DFT results

At the r2SCAN meta-GGA level, CsLiO₄Y₂ in P6₃/mmc shows a formation energy of -2.97 eV/atom.
At the r2SCAN meta-GGA level, HfSTe in Pnma shows a formation energy of -1.40 eV/atom.
According to r2SCAN meta-GGA, Ir₂NiOs in I4̄m2 has a formation energy of 0.10 eV/atom.
According to r2SCAN+rVV10, Ga₄S₁₂Tl₂Zn₃ in I4̄ has a formation energy of -0.72 eV/atom.
At the r2SCAN+D4 level, O₄Sb₂Zn in Pbcn shows a formation energy of -1.46 eV/atom.
At the r2SCAN meta-GGA level, AcCu in Pnma shows a formation energy of -0.13 eV/atom.
According to r2SCAN meta-GGA, CoNaNiO₄ in P2/m has a formation energy of -1.36 eV/atom.
According to r2SCAN+D4, Ag₂O₄Se in Fddd has a formation energy of -0.56 eV/atom. Measurements on it find a formation enthalpy of -420.5 kJ/mol (298 K).
According to r2SCAN+rVV10, C15 Laves phase BaPd₂ has a formation energy of -0.66 eV/atom.
At the r2SCAN meta-GGA level, F₄SeSm₂ in R3̄m shows a formation energy of -3.96 eV/atom.
According to r2SCAN+rVV10, N₂O₈TlY in P2/c has a formation energy of -1.19 eV/atom.
According to r2SCAN meta-GGA, CuGaLa₃S₇ in P6₃ has a formation energy of -1.80 eV/atom.
According to r2SCAN+rVV10, gamma-CsI₃Pb has a formation energy of -1.17 eV/atom. Experiment gives it a formation enthalpy of -538.9 kJ/mol, or -1.117 eV/atom (solution calorimetry in DMSO).
At the GGA-PBEsol level, MgIrPtSi2 in P4/nmm shows a formation energy of -0.69 eV/atom.
According to r2SCAN+rVV10, KPtSb in P6₃/mmc has a formation energy of -0.41 eV/atom.
At the r2SCAN+rVV10 level, NaZn3AlS5 in Cmc21 shows a formation energy of -1.11 eV/atom.
At the r2SCAN+rVV10 level, H₂Ir₂Th in P6/mmm shows a formation energy of -0.56 eV/atom.
According to r2SCAN meta-GGA, AcPd2Ge2 in I4/mmm has a formation energy of -0.85 eV/atom.
According to r2SCAN meta-GGA, F₆IrZn in R3̄ has a formation energy of -2.01 eV/atom.
At the r2SCAN+D4 level, GaAl3Sb4 in P-43m shows a formation energy of -0.23 eV/atom.
At the r2SCAN meta-GGA level, B₂GeIn₂Ir₅ in P4/mbm shows a formation energy of -0.15 eV/atom.
At the r2SCAN meta-GGA level, BaLa3Ga6 in Amm2 shows a formation energy of -0.70 eV/atom.
At the r2SCAN+rVV10 level, OPbS₂Th in P4/nmm shows a formation energy of -2.27 eV/atom.
At the r2SCAN meta-GGA level, Li2ZrTeO6 in R3 shows a formation energy of -2.32 eV/atom.
According to r2SCAN+rVV10, B₄CdMo₄ in P4̄m2 has a formation energy of -0.42 eV/atom.
At the GGA-PBEsol level, MgHg2 in I4/mmm shows a formation energy of -0.22 eV/atom. In experiments on it, the formation enthalpy is -60.5 kJ/mol, or -0.209 eV/atom (298 K, Knudsen effusion mass spectrometry).
According to r2SCAN+rVV10, GeIrLa in P4/nmm (nonmagnetic calculation) has a formation energy of -0.87 eV/atom.
At the r2SCAN+rVV10 level, BaLiSb in Pnma shows a formation energy of -1.14 eV/atom.
According to r2SCAN meta-GGA, Al₆TbTh₂ in P6/mmm has a formation energy of -0.50 eV/atom.
At the r2SCAN+rVV10 level, C₂O₄Tl₂ in P2₁/c shows a formation energy of -1.15 eV/atom.
At the HSE06+D3 level, ScAlAs2 in I-42d shows a formation energy of -0.70 eV/atom.
At the r2SCAN+rVV10 level, orthorhombic perovskite Cl₃CsSr shows a formation energy of -2.69 eV/atom.